According to PBEsol, YNbO4 (space group C2/m) has an energy of formation of -3.2 eV/atom.
According to r²SCAN, GaTaP (space group P4/nmm) has an energy of formation of -0.5 eV/atom.
At the r2SCAN+D3(BJ)+SOC level, W2CSe2 (space group R-3m) shows an energy of formation of -0.2 eV/atom.
At the LDA level, Al2In3AsSb4 (space group R3m) (remark: doubtful: it includes the strain energy of another functional's geometry) shows an energy of formation of -0.1 eV/atom.
According to PBEsol, ZnRh2Mo (space group P4/mmm) has an energy of formation of -0.3 eV/atom.
At the PBEsol level, ordered HgSe0.25Te0.75 (space group Amm2) shows an energy of formation of -0.2 eV/atom.
According to PBEsol, ordered AlP0.4As0.6 (space group I-4m2) has an energy of formation of -0.5 eV/atom.
According to OFR2, L12 PbPt3 (space group Pm-3m) has an energy of formation of -0.1 eV/atom.
According to PET-MAD-S 1.6 (machine-learned potential), Ga2In3P2As3 (space group C2) has an energy of formation of -0.4 eV/atom.
At the BLYP level, AgBa2 (space group I4/mmm) (remark: doubtful: it relaxed to a cell whose proportions differ from the given one's by over 8%) shows an energy of formation of -0.2 eV/atom.
At the BLYP level, GaAu2Y3 (space group P4/mmm) shows an energy of formation of -0.8 eV/atom.
At the PET-OMAD-S (machine-learned potential) level, SnGeSi4 (space group P3m1) shows an energy of formation of 0.1 eV/atom.
At the rev-vdW-DF2 level, Pd3IrGeSi3 (space group R3) shows an energy of formation of -0.4 eV/atom.
According to MACE-MPA-0 (machine-learned potential), CdBaS2O8 (space group R-3) has an energy of formation of -2.0 eV/atom.
According to HSE06, VMo4ZrN6 (space group R3) has an energy of formation of -0.6 eV/atom.
At the PET-OMAD-S (machine-learned potential) level, CaMgTe2 (space group P4/mmm) shows an energy of formation of -1.2 eV/atom.
At the PBEsol level, Mg3SrO4 (space group Cmmm) shows an energy of formation of -2.6 eV/atom.
According to optB88-vdW, Pb5S4Te (space group C2/m) (remark: doubtful: it includes the strain energy of another functional's geometry) has an energy of formation of -0.6 eV/atom.
At the PBEsol level, BiTl2CsF6 (space group R3) shows an energy of formation of -2.2 eV/atom.
According to PET-MAD-S 1.6 (machine-learned potential), HgPbTeSe (space group Cm) has an energy of formation of -0.3 eV/atom.
At the LDA level, Bi2SeO6 (space group Ccce) (remark: doubtful: it includes the strain energy of another functional's geometry) shows an energy of formation of -1.3 eV/atom.
According to r2SCAN+rVV10, InGeS3 (space group P-31m) has an energy of formation of -0.6 eV/atom.
At the PBEsol level, ordered Si0.25Ge0.75 (space group Cmcm) shows an energy of formation of 0.0 eV/atom.
According to r2SCAN+D3(BJ), W3V2C5 (space group Amm2) has an energy of formation of -0.2 eV/atom.
At the r2SCAN+D4 level, ordered ZnSe0.5Te0.5 (space group P3m1) (remark: doubtful: it includes the strain energy of another functional's geometry) shows an energy of formation of -0.7 eV/atom.
According to PBEsol, PtCu3 (space group Cmmm) has an energy of formation of -0.1 eV/atom. Measurements on PtCu3 (Pm-3m) find a formation enthalpy of -43.19 kJ/mol (powder, direct synthesis calorimetry).
At the PET-MAD-S 1.6 (machine-learned potential) level, Re3CuV4As4 (space group I4mm) shows an energy of formation of -0.1 eV/atom.
According to LDA, ordered Cs0.75Rb0.25Br (space group Cmmm) (remark: doubtful: it includes the strain energy of another functional's geometry) has an energy of formation of -2.1 eV/atom.
According to PET-OMAD-S+D3(BJ) (machine-learned potential), Mg2TeSe (space group P4/nmm) (2 + 2 superlattice) has an energy of formation of -1.0 eV/atom.
According to RPA@r2SCAN, AlB2-type magnesium diboride (space group P6/mmm) (remark: doubtful: it includes the strain energy of another functional's geometry) has an energy of formation of -0.2 eV/atom. Experimentally, it has a formation enthalpy of -51.5 kJ/mol, or -0.178 eV/atom (calorimetry).
According to r2SCAN-L, ordered CdS0.5Se0.5 (space group P-4m2) has an energy of formation of -0.7 eV/atom.
According to HSE06, CdGaSbSe (space group R3m) has an energy of formation of -0.5 eV/atom.